| formula | space group | system | lab value | method | remark | result |
|---|---|---|---|---|---|---|
| cubic C | Fd$\bar{3}$m | biaxially strained by -2% in the (001) plane | unstrained C (diamond, Fd-3m): band gap 5.47 eV | GW (G0W0@PBE) | - | calculated E$_{gap}$ 5.17 eV |
| cubic CsCl (cesium chloride) | Fm$\bar{3}$m | lattice parameters set to RbCl values | unstrained CsCl (Pm-3m): band gap 8.3 eV | PBEsol | - | calculated min. direct gap 4.884 eV |
| delafossite CuAlO$_{2}$ | R$\bar{3}$m | uniaxially strained by +0.75% along [11$\bar{2}$0] | unstrained CuAlO2 (rhombohedral delafossite, R-3m): highest zone-centre phonon 767.2 cm⁻¹ (Raman spectroscopy) | PBEsol | without LO-TO splitting | highest phonon wavenumber at q = 0 (without LO–TO splitting) 752 1/cm |
| lonsdaleite Si | - | biaxially strained by +3% in the (0001) plane | unstrained Si (Fd-3m): smallest direct gap 3.4 eV (300 K) | HSE06@PBE | - | calculated min. direct gap 1.111 eV |